Gd3Si2O8Br [Ima2] by DFT-r2SCAN -> volume 14.2 Å³/atom
Ag₃Al₂Cd [P6̄m2, hexagonal] by DFT-r2SCAN -> volume 17.2 Å³/atom
Ge₂IrNi [P2₁/c, monoclinic] by DFT-r2SCAN -> volume 14.6 Å³/atom
GeSe₁₆Zn₁₅ [I4̄3m, cubic] by DFT-HSE06 -> volume 23.7 Å³/atom
NbO₇Y₃ [I2₁3, cubic] by DFT-r2SCAN -> volume 13.2 Å³/atom
CoGaRuV [F4̄3m, cubic] by DFT-r2SCAN -> volume 12.7 Å³/atom
BrN₃Sc₄ [R3̄m, rhombohedral] by DFT-r2SCAN -> volume 13.8 Å³/atom
beta-Al2Te3 [P21/c] by r2SCAN+D4 -> volume 33.6 Å³/atom
GeS₂ [Fd3̄m, cubic] by r2SCAN+rVV10 -> volume 19.3 Å³/atom; vs lab value: GeS2 (I-42d): volume 22.88 Å³/atom (diffraction)
CuLiLu₂Se₄ [Pm, monoclinic] by r2SCAN+rVV10 -> volume 22.6 Å³/atom
Ge₂Ir₂PbSn₃ [P2₁/c, monoclinic] by DFT-r2SCAN -> volume 21.6 Å³/atom
AsCaO₆Ta [Pna2₁, orthorhombic] by DFT-r2SCAN -> volume 11.4 Å³/atom